Within r²SCAN, C13H14N4OS [#4] is found to have a r²SCAN energy gap without spin-orbit interaction of 3.00 eV.
Within r²SCAN, RbClF6 [#148] is found to have a r²SCAN energy gap without spin-orbit interaction of 3.67 eV.
Within r²SCAN, K2Ca2(CO3)3 [#146] is found to have a r²SCAN energy gap without spin-orbit interaction of 5.54 eV.
Within r²SCAN, Pb5SeS4 [#139] is found to have a r²SCAN energy gap without spin-orbit interaction of 0.58 eV.
Sr4GaNbO8 [#14] was studied in r²SCAN, where its r²SCAN energy gap without spin-orbit interaction equals 3.71 eV.
Within r²SCAN, phase III disodium sulfate is found to have a r²SCAN energy gap without spin-orbit interaction of 5.97 eV.
YBi(BO3)2 [R-3] was studied in r²SCAN, where its r²SCAN energy gap without spin-orbit interaction equals 4.32 eV.
Within r²SCAN, tripotassium antimonide [#194] is found to have a r²SCAN energy gap without spin-orbit interaction of 0.84 eV. In experiments on it, the band gap is 1.1 eV (hexagonal, Na3As type, n-type).
Rb3HClF [#11] was studied in r²SCAN, where its r²SCAN energy gap without spin-orbit interaction equals 3.89 eV.
C12H12ClNO3 [#2] was studied in r²SCAN, where its r²SCAN energy gap without spin-orbit interaction equals 2.74 eV.
Within r²SCAN, CdZnSe2 [Pnma] is found to have a r²SCAN energy gap without spin-orbit interaction of 1.15 eV. In experiments on CdZnSe2 (alloy, F-43m), the band gap is 2.1 eV (experimental value quoted from Adachi's 2009 compilation).
Within r²SCAN, RbSiS3 [#2] is found to have a r²SCAN energy gap without spin-orbit interaction of 2.60 eV.
Li4CuNBr2 [#71] was studied in r²SCAN, where its r²SCAN energy gap without spin-orbit interaction equals 1.45 eV.
Sr2ScAsO6 [Fm-3m] was studied in r²SCAN, where its r²SCAN energy gap without spin-orbit interaction equals 4.00 eV.
Within r²SCAN, CsTlSeO3 [#164] is found to have a r²SCAN energy gap without spin-orbit interaction of 3.19 eV.
Within r²SCAN, Cs2NaLuBi2 [#72] is found to have a r²SCAN energy gap without spin-orbit interaction of 1.28 eV.
Cs5HI4 [#79] was studied in r²SCAN, where its r²SCAN energy gap without spin-orbit interaction equals 3.55 eV.
Within r²SCAN, Rb3InO3 [#12] is found to have a r²SCAN energy gap without spin-orbit interaction of 2.47 eV.
Within r²SCAN, ZrSnO4 [#15] is found to have a r²SCAN energy gap without spin-orbit interaction of 4.04 eV.
Within r²SCAN, barium hexafluorostannate [#148] is found to have a r²SCAN energy gap without spin-orbit interaction of 6.38 eV.
LaGaF6 [#166] was studied in r²SCAN, where its r²SCAN energy gap without spin-orbit interaction equals 5.79 eV.
Within r²SCAN, InSe3 [#1] is found to have a r²SCAN energy gap without spin-orbit interaction of 1.25 eV.
Within r²SCAN, barium bismuth oxide [#146] is found to have a r²SCAN energy gap without spin-orbit interaction of 2.00 eV.
CsRhMo2O8 [P-3m1] was studied in r²SCAN, where its r²SCAN energy gap without spin-orbit interaction equals 2.08 eV.
Within r²SCAN, C4H10N4S2 [#14] is found to have a r²SCAN energy gap without spin-orbit interaction of 4.90 eV.
C26H34Cl4NOPPd [#1] was studied in r²SCAN, where its r²SCAN energy gap without spin-orbit interaction equals 2.74 eV.
Within r²SCAN, Sr(OH)I·4H2O [#2] is found to have a r²SCAN energy gap without spin-orbit interaction of 4.03 eV.
Within r²SCAN, FrCdCl3 [#221] is found to have a r²SCAN energy gap without spin-orbit interaction of 2.49 eV.
Within r²SCAN, C8H10F3N3O3 [P-1] is found to have a r²SCAN energy gap without spin-orbit interaction of 3.63 eV.
Within r²SCAN, NaCaVO4 [#63] is found to have a r²SCAN energy gap without spin-orbit interaction of 4.14 eV.
Within r²SCAN, Cs3Rb4NaCl8 [R-3m] is found to have a r²SCAN energy gap without spin-orbit interaction of 5.38 eV.
C2H12F6N6Zr [#2] was studied in r²SCAN, where its r²SCAN energy gap without spin-orbit interaction equals 5.43 eV.